Simulation summary

When Ag (Fm-3m) is measured, the volume is 16.87 Å³/atom (diffraction). With DFT (r2SCAN), we obtain for Ag (Cmcm) a V/N of 17 Å3/atom.
With DFT (r2SCAN), we obtain for F6InSn (R-3) a current spin polarization (I_maj − I_min)/(I_maj + I_min) of 0.00 %, a smallest principal plasma frequency of 2.58 eV, an intraband plasma frequency maximised over crystal directions of 2.83 eV, a resistivity–mean free path product of 33.5 10⁻¹⁶ Ω m², a ρ0λ along the optimal transport axis of 30.4 10⁻¹⁶ Ω m² and a ρλ along the worst axis of 35.3 10⁻¹⁶ Ω m².